Simulation summary

- Rh (Fm-3m): DFT-PBEsol second-order elastic constant C44 211.7 GPa, isotropic Poisson ratio (VRH) 0.253, speed of sound (longitudinal, polycrystalline) 6.468 km s⁻¹, transverse sound velocity vt of the polycrystalline aggregate 3.718 km s⁻¹, ΘD (elastic) 516.3 K [observed: C44 = 184.1 GPa (single crystal, 300 K), Poisson's ratio = 0.26 (fcc, 293 K), longitudinal speed of sound = 6 km/s (polycrystal), transverse speed of sound = 3.64 km/s (polycrystal), Debye temperature = 480 K (compiled low-temperature limit)]
- 4H-SiC (P63mc): DFT-PBE computed band gap 2.23 eV [observed: band gap = 3.3 eV (4H)]
- CrBr3, 2D form: r2SCAN+rVV10 (remark: doubtful) E_vac − E_CBM 4.89 eV
- CdZnO2 (R-3m), 12 GPa: DFT-PBEsol atomic volume 10.5 A^3/atom